Simulation summary

| Compound | Symmetry | Case | Functional | Volume [Å³ per atom] | expt. |
|---|---|---|---|---|---|
| Nb2AsP | Imm2 | +0.5% biaxial strain in the (001) plane | GGA-PBE | 16.9 | - |
| AlTaO₄ (aluminum orthotantalate) | P1̄, triclinic | P1̄ ordering, 71% unlike pairs | MACE-MPA-0 (machine-learned potential) | 12.1 | AlTaO4 (C2/m): volume = 11.73 Å³/atom (diffraction) |
| HfSiO₄ (hafnium(IV) silicate) | F4̄3m, cubic | - | GGA-PBEsol | 23.4 | HfSiO4 (I41/amd): volume = 10.73 Å³/atom (diffraction) |
| Zn₂PbP₂ (zinc lead phosphide) | P4̄m2, tetragonal | - | vdW-DF-cx | 19.4 | - |
| PtV | P4/mmm | - | GGA-PBEsol | 13.8 | volume = 14.08 Å³/atom (diffraction) |
| Nb2O5 | P2/m | - | SevenNet-l3i5+D3(BJ) (machine-learned potential) | 14.3 | Nb2O5 (C2/c): volume = 11.91 Å³/atom (diffraction) |
| Al₂PSb | R3m, rhombohedral | 2 GPa | GGA-PBE | 24.5 | - |
| Mn₃InN (manganese indium nitride) | Pm3̄m, cubic | - | GGA-PBE | 11.7 | - |